Calculated properties

[PBEsol] HfTi₂SbN₂ (P6₃/mmc, hexagonal): bulk modulus B0 = 189 GPa
[r2SCAN] Fe2Co (P-3m1): bulk modulus B0 = 197 GPa
[r2SCAN] TaGa₂Al (I4̄m2, tetragonal): bulk modulus B0 = 146 GPa
[r2SCAN] Fe3Co2B2 (Cmmm): bulk modulus B0 = 212 GPa
[r2SCAN] La₃Cu₄Sn₄ (Immm, orthorhombic): bulk modulus B0 = 77 GPa
[PBEsol] ZrGaAl₂ (P4/mmm, tetragonal): bulk modulus B0 = 107 GPa
[r2SCAN+U] Ce3(PO4)4 (P-1): bulk modulus B0 = 86 GPa
[r2SCAN] Nb₂WB₂ (P4/mbm, tetragonal): bulk modulus B0 = 286 GPa
[r2SCAN] KVO2(OH)2 (P212121): bulk modulus B0 = 26 GPa
[r2SCAN] MgInAlSiO₆ (P2₁, monoclinic): bulk modulus B0 = 234 GPa
[r2SCAN] HfZr₂S (P4₂/n, tetragonal): bulk modulus B0 = 128 GPa
[r2SCAN] Hf3Si3As2Te (P4/nmm): bulk modulus B0 = 66 GPa
[r2SCAN] Ti4PbC3 (R-3m): bulk modulus B0 = 169 GPa
[r2SCAN] Ti₂ZnSb₃ (C2/m, monoclinic): bulk modulus B0 = 81 GPa
[r2SCAN] HfTi₂Sn₃B₂O₉N₂ (P312, trigonal): bulk modulus B0 = 40 GPa
[r2SCAN+rVV10] KY₂AsTe₂ (P3̄m1, trigonal): bulk modulus B0 = 44 GPa
[r2SCAN] Li4Mg5Ta2O12 (F222): bulk modulus B0 = 140 GPa
[r2SCAN] rock salt MnN (Fm3̄m, cubic): bulk modulus B0 = 202 GPa [experimental value: MnN (I4/mmm): bulk modulus = 173 GPa (powder, X-ray diffraction in a diamond anvil cell)]
[r2SCAN] Ga2HfSe2S2 (R3m): bulk modulus B0 = 25 GPa
[r2SCAN] ThZr₂O₆ (P1̄, triclinic): bulk modulus B0 = 180 GPa
[r2SCAN] TaW₂Au (P4/nmm, tetragonal): bulk modulus B0 = 260 GPa
[r2SCAN+rVV10] low-temperature LaIr₂Si₂: bulk modulus B0 = 162 GPa
[r2SCAN] Ni4Al7Se2 (R-3m): bulk modulus B0 = 105 GPa
[r2SCAN] Ta₂Au₂Al₂C (P3̄m1, trigonal): bulk modulus B0 = 170 GPa